| crystal | space group | case | lab value | functional | remark | result |
|---|---|---|---|---|---|---|
| NaSbSeTe | R3m | - | - | DFT-PBEsol | without LO-TO splitting | highest Γ-point phonon frequency 178 cm^-1 |
| MgZn3O4 | P3m1 | (11-20) surface, 4.9 Å film | - | DFT-PBEsol | - | mean nearest-neighbor separation 1.901 Å; film thickness (nucleus to nucleus) 3.292 Å; minimum atomic pair distance r<sub>min</sub> 1.856 Å |
| ordered GeS<sub>0.25</sub>Se<sub>0.5</sub>Te<sub>0.25</sub> | Pm | Sb replacing Te (Sb<sub>Te</sub>), substitution level 1/4 | - | r2SCAN+rVV10 | - | a 4.508 Å; lattice parameter b 3.819 Å; unit-cell edge length c 11.20 Å; mean distance between the dopant and its 3 nearest neighbours 2.712 Å; relative change in volume per atom -0.751 % |
| ordered PbS<sub>0.5</sub>Te<sub>0.5</sub> | R-3m | - | - | LAK | - | computed width of the largest electronic gap close to E<sub>F</sub> 1.055 eV; computed E<sub>LUMO</sub> − E<sub>HOMO</sub> 1.055 eV |
| Mo<sub>2</sub>Pt<sub>4</sub>NiSi<sub>5</sub> | Pm | - | - | DFT-PBEsol | - | atomic volume 14 Å^3/atom |
| Co | Fm-3m | - | volume 11.13 Å³/atom (diffraction) | PET-OMat-S (machine-learned potential) | - | atomic volume 11 Å^3/atom |
| Mg2Zn3CdSSe5 | P3m1 | - | - | r2SCAN+rVV10 | - | atomic volume 24 Å^3/atom |
| epsilon-Cu<sub>3</sub>Sn | Pmmn | (1 0 0) surface plane, 4.3-Å-thick slab | - | DFT-r2SCAN | - | vacuum work function 4.7 eV |
| V3Si4As2 | C222 | (001) surface, 12.9 Å film | - | DFT-PBEsol | - | specific surface energy 2.0 J m-2 |
| Al5P2As3 | I-4m2 | (100) surface, 7.9 Å film | - | DFT-PBEsol | - | specific surface energy 0.9 J m-2 |
| Fe<sub>2</sub>Ni | Cmme | (1 1 0) surface plane, 5.8-Å-thick slab | - | DFT (LDA) | - | DOS near E<sub>F</sub> (about ±0.2 eV) 1.367 states/eV per atom; near-E<sub>F</sub> spin polarization -32.47 %; maximum site-projected spin moment 2.724 Bohr magnetons |
| ordered In<sub>0.5</sub>Ga<sub>0.5</sub>Bi | P-4m2 | - | - | DFT (LDA) | - | a 4.754 Å; unit-cell edge length c 4.740 Å |
| Zn | Fm-3m | (001) surface, 7.7 Å film | - | DFT-PBEsol | doubtful: the k-mesh, or the interpolation on it, may be too coarse | DOS near E<sub>F</sub> (about ±0.2 eV) 0.314 states/eV per atom |
| Zr<sub>2</sub>Si | I4/mcm | (1 0 0) surface plane, 13.1-Å-thick slab | - | DFT-PBE | - | vacuum work function 2.8 eV |
| MoReS<sub>4</sub> | Cm | two-dimensional (2D) nanosheet, 1L nanosheet | - | DFT (LDA) | - | DOS near E<sub>F</sub> (about ±0.2 eV) 0.507 states/eV per atom |
| ordered Zr<sub>0.5</sub>Ti<sub>0.5</sub>O<sub>2</sub> | P2<sub>1</sub> | (0 0 1) surface plane, 10.3-Å-thick slab | - | DFT-HSE06 | - | electron affinity χ 1.4 eV |